C26H12F2N2O4 in P2_1/c, 0.5 GPa by rVV10 (remark: doubtful: the cell isn't fully relaxed) -> V/N 10 Å3/atom; vs measured: C26H12F2N2O4 (P21/c) at ambient pressure: volume 10.64 Å³/atom (295 K, diffraction)
YIr2P2 in P4/nmm by rMS-RPBEl -> V/N 16 Å3/atom
WIrCoCu in F-43m, 4 GPa by SevenNet-l3i5 (machine-learned potential) -> V/N 13 Å3/atom
Sn4S4SeTe3 in P3m1, +2% biaxial strain in the (0001) plane by r2SCAN+D3(BJ) -> V/N 27 Å3/atom